First-principles data

Q: What does GW (G0W0 from HSE06) give for Ba3Sc2Cu2O5S2 in I4/mmm, no. 139?
A: The theoretical direct gap Eg,dir is 3.271 eV.
Experimentally, it has a band gap of 3.27 eV (powder, diffuse reflectance).

Q: What does HSE06 give for ordered Sc0.2Ga0.4Al0.4N in R3m, no. 160?
A: The theoretical direct gap Eg,dir is 3.791 eV and the orientationally averaged effective hole mass (harmonic average) is 0.685 m0.

Q: What does PBE0 give for BaCa2SeO6 in R-3 (+1% biaxial strain in the (0001) plane)?
A: The theoretical direct gap Eg,dir is 5.632 eV, the energy relative to the unstrained structure is 2.114 meV/atom and the average in-plane normal stress (+ tensile, − compressive) is 2.350 GPa.

Q: What does r2SCAN+D3(BJ) give for 1T-tin(IV) selenide (-1% [0001] uniaxial strain) (remark: doubtful: two programs disagree under rev-vdW-DF2)?
A: The theoretical direct gap Eg,dir is 1.446 eV.
Experiment gives unstrained SnSe2 (CdI2 type (C6), P-3m1) a smallest direct gap of 1.62 eV (direct transition, optical absorption).

Q: What does DD-RSH-CAM give for BaSrAsI in R3m (-0.8% biaxial strain in the (11-20) plane)?
A: The theoretical direct gap Eg,dir is 2.533 eV.

Q: What does HISS give for Na2ZnSnSeTe3 in Cm, no. 8?
A: The theoretical direct gap Eg,dir is 1.425 eV.

Task: estimate the HSE06 result for InGa2P3 in Cmc2_1, no. 36 ((100) biaxial strain, ε = -1.2%).
Answer: theoretical direct gap Eg,dir 1.975 eV

Q: What does HSE06 give for Ga2AlB2As5 in Cm, no. 8?
A: The theoretical direct gap Eg,dir is 1.107 eV.

Q: What does r2SCAN give for ordered Mg0.5Cd0.5SnSb2 in I-4, no. 82?
A: The theoretical direct gap Eg,dir is 0.346 eV.

Task: estimate the rev-vdW-DF2 result for ScSnSbTe4 in R3m, no. 160.
Answer: theoretical direct gap Eg,dir 0.461 eV

Task: estimate the HSE06 result for ordered BaSe0.2S0.6Te0.2 in Cm, no. 8.
Answer: theoretical direct gap Eg,dir 2.743 eV

Q: What does r2SCAN give for ordered BeS0.5Se0.5 in I-42d, no. 122?
A: The theoretical direct gap Eg,dir is 3.271 eV.